Q: What does r2SCAN meta-GGA give for hexagonal GeN₂SbTi₄ in P6̄m2, #187?
A: The Ti 3d electron count per atom (filled states) is 2.8, the occupied Ti 3d band centre relative to EF is -2.64 eV, the Ge 4s electron count per atom (filled states) is 1.5, the occupied Ge 4s band centre relative to EF is -8.78 eV, the Ge 4p electron count per atom (filled states) is 2.9 and the occupied Ge 4p band centre relative to EF is -3.10 eV.

Q: What does r2SCAN meta-GGA give for orthorhombic Ca₆Ga₅Mg in Cmmm, #65?
A: The spectral width of the hyperbolic regime is 0.00 eV and the average interband contribution to Im(ε) in the 800–2500 nm range is 19.

Q: What does r2SCAN meta-GGA give for TiNbPd2 in Pmmm?
A: The 3d-projected local density of states at the Fermi level per eV per titanium atom is 0.97, the 4d-projected local density of states at the Fermi level per eV per niobium atom is 0.97 and the 4d-projected local density of states at the Fermi level per eV per palladium atom is 0.30.

Task: estimate the r2SCAN meta-GGA result for tetragonal CoIrSi in P4/nmm, #129.
Answer: N(EF) including spin-orbit coupling 0.55 per eV per atom and E_coh (SOC) 5.58 eV/atom

Q: What does r2SCAN meta-GGA give for Ca4N2S in Cmcm?
A: The electric field gradient Vzz at N is -0.98 ×10²¹ V/m², the N quadrupolar asymmetry parameter ηQ is 0.45, the N NQCC (absolute value) is 0.484 MHz, the N NQR frequency ν_NQR (highest line) is 0.417 MHz, the electric field gradient Vzz at S is -2.96 ×10²¹ V/m² and the S quadrupolar asymmetry parameter ηQ is 0.62.

Task: estimate the r²SCAN+rVV10 result for NiN2Se2 in C2/m.
Answer: intralayer electron effective mass 0.54 m_0, electron effective mass for density of states calculations 3.9 m_0, Nc at 300 K 1.9e+20 per cm³, splitting between the lowest and second-lowest conduction bands 0.49 eV, hole effective mass mp* 0.79 m_0 and in-plane mh* 0.53 m_0

Q: What does r2SCAN meta-GGA give for Zr6CuBi2 in P-62m?
A: The 4d-projected local density of states at the Fermi level per eV per zirconium atom is 0.98, the 3d-projected local density of states at the Fermi level per eV per copper atom is 0.29, the 6s-projected local density of states at the Fermi level per eV per bismuth atom is 0.010 and the 6p-projected local density of states at the Fermi level per eV per bismuth atom is 0.074.

Q: What does r2SCAN meta-GGA give for PdTi2S4 in C2/m?
A: The average net Bader charge per Pd atom is 0.38 e, the average net Bader charge per Ti atom is 1.76 e and the average net Bader charge per S atom is -0.98 e.

Q: What does r2SCAN meta-GGA give for trigonal AlGa₂Pt₂ in P3̄m1, #164?
A: The modulus of elasticity in shear is 60.1 GPa, the Young's modulus is 160 GPa, the Poisson coefficient is 0.33, the ρ is 11.4 g/cc, the bulk modulus is 161 GPa and the AU is 0.17.

Q: What does r²SCAN+U give for tetragonal K₄O₁₂Pu₃Tl in I4/m, #87?
A: The average atomic basin volume of potassium from Bader analysis is 19.1 Å^3, the average atomic basin volume of thallium from Bader analysis is 23.9 Å^3, the average atomic basin volume of plutonium from Bader analysis is 13.9 Å^3 and the average atomic basin volume of oxygen from Bader analysis is 15.4 Å^3.

Task: estimate the r2SCAN meta-GGA result for Hf5Ga2Sb in I4/mcm.
Answer: resistivity × MFP, worst axis 23.8 ×10⁻¹⁶ Ω m²

Task: estimate the r²SCAN+rVV10 result for triclinic BiCl₆HK₂ in P1, #1.
Answer: average atomic basin volume of potassium from Bader analysis 21.4 Å^3, average atomic basin volume of bismuth from Bader analysis 21.3 Å^3, average atomic basin volume of hydrogen from Bader analysis 2.6 Å^3 and average atomic basin volume of chlorine from Bader analysis 34.3 Å^3

Task: estimate the r²SCAN+U result for monoclinic F₁₀Ni₃Sr₂ in C2/m, #12.
Answer: modulus of elasticity in shear 30.9 GPa, Young's modulus 82.8 GPa, Poisson coefficient 0.34, ρ 4.85 g/cc, bulk modulus 84.2 GPa and AU 0.47

Task: estimate the r2SCAN meta-GGA result for Nb5Ni in Cmmm.
Answer: cell volume per atom 16.8 Å³ per atom
In experiments on Nb5Ni (Fd-3m), the volume is 16.44 Å³/atom (diffraction).

Task: estimate the r2SCAN meta-GGA result for TbCuW2O8 in P-1.
Answer: Tb 5d electron count per atom (filled states) 1.1, normalized first moment of the occupied Tb 5d projected density of states about the VBM -5.24 eV, Cu 3d electron count per atom (filled states) 9.7, normalized first moment of the occupied Cu 3d projected density of states about the VBM -0.67 eV, W 5d electron count per atom (filled states) 3.1 and normalized first moment of the occupied W 5d projected density of states about the VBM -6.16 eV

Task: estimate the r2SCAN meta-GGA result for orthorhombic B₆NbTi₄ in Cmmm, #65.
Answer: bulk modulus 236 GPa

Q: What does r2SCAN meta-GGA give for monoclinic FeLa₃Si₃ in C2/m, #12?
A: The La 5d electron count per atom (filled states) is 2.3, the occupied La 5d band centre relative to EF is -2.08 eV, the La 4f electron count per atom (filled states) is 0.2, the occupied La 4f band centre relative to EF is -1.60 eV, the Fe 3d electron count per atom (filled states) is 6.7 and the occupied Fe 3d band centre relative to EF is -2.62 eV.

Task: estimate the r²SCAN+rVV10 result for rhombohedral BrHIPa in R3m, #160.
Answer: magnitude of the Pa spin magnetic moment with spin-orbit coupling 1.10 Bohr magnetons and net spin moment μS from a spin-orbit calculation 1.94 μB per formula unit

Task: estimate the r2SCAN meta-GGA result for YPd2Au in P4/mmm.
Answer: electric field gradient Vzz at Y 1.29 ×10²¹ V/m², Y quadrupolar asymmetry parameter ηQ 0.00, electric field gradient Vzz at Pd -9.05 ×10²¹ V/m², Pd quadrupolar asymmetry parameter ηQ 0.19, Pd NQCC (absolute value) 144 MHz and Pd NQR frequency ν_NQR (highest line) 43.0 MHz

Task: estimate the r2SCAN meta-GGA result for Zr4RuN2 in Cmcm.
Answer: volume-specific absorption cross-section σ_abs/V of a small sphere in H₂O (400–700 nm) 16 μm²/μm³ and volume-specific absorption cross-section σ_abs/V of a small sphere in H₂O (700–1350 nm) 4.8 μm²/μm³

Task: estimate the r2SCAN meta-GGA result for orthorhombic AlAuSc₂ in Amm2, #38.
Answer: cell volume per atom 20.1 Å³ per atom

Q: What does r2SCAN meta-GGA give for MgAl3Ge3 in R-3?
A: The average atomic basin volume of magnesium from Bader analysis is 6.8 Å^3, the average atomic basin volume of aluminum from Bader analysis is 9.3 Å^3 and the average atomic basin volume of germanium from Bader analysis is 37.1 Å^3.

Q: What does r²SCAN+SOC give for SrCoZnP in P4/nmm?
A: The magnetocrystalline anisotropy K is -0.19 MJ/m³, the magnetic anisotropy energy (MAE) is -0.092 meV per magnetic atom and the net spin magnetization is 0.07 T.

Task: estimate the r2SCAN meta-GGA result for Hf3RhIr2 in P4/mmm.
Answer: reflectance at 450 nm 35 %, reflectance at 550 nm 45 %, reflectance at 633 nm 62 % and reflectance at 650 nm 63 %